| formula | space group | case | theory | result | experimental value |
|---|---|---|---|---|---|
| GdMnNi2Cu2 | Cmmm | - | DFT-r2SCAN | volume per atom 15 A^3/atom | - |
| rhombohedral BiI$_3$ | - | - | DFT-HSE06 | calculated min. direct gap 3.13 eV | smallest direct gap = 1.96 eV (single crystal, spectroscopic ellipsometry) |
| trigonal La$_9$BiP$_6$S$_2$ | P-3m1 | - | DFT-r2SCAN | formation energy from the elements -1.9 eV/atom | - |
| Ra2YBiO6 | Fm-3m | temperature: 900, bands: hse06, carriers: electrons, doping: 19 | r2SCAN's bands fitted to HSE06's (with spin-orbit coupling) | electronic band gap used (HSE06 hybrid functional, spin-orbit effects included) 3.61 eV | - |
| monoclinic Y$_2$Zr$_3$Pt$_6$Sb$_6$ | Cm | - | DFT-HSE06 | calculated E$_{gap}$ 1.1 eV | - |
| hexagonal Sc$_2$InC | P6$_3$/mmc | spin-orbit: if heavy | DFT-r2SCAN | 300 K resistivity of 8-nm-wide square nanowires from r2SCAN, corrected for spin-orbit interaction where applicable 22.2 μΩ·cm | - |
| monoclinic KAgV$_2$Te$_2$O$_{12}$ | Cc | - | r2SCAN+U | B$_0$ 107 GPa | - |
| monoclinic GaAsO$_4$ | P2$_1$/c | - | r2SCAN, quasi-harmonic to first order | mean linear thermal expansion coefficient at 300 K from r2SCAN 6.8 ppm/°C; mean linear CTE (300–1000 K, r2SCAN) 8.6 ppm/°C; r2SCAN Grüneisen parameter γ at 300 K 1.38; r2SCAN thermal pressure coefficient at 300 K 4.18 MPa/K | - |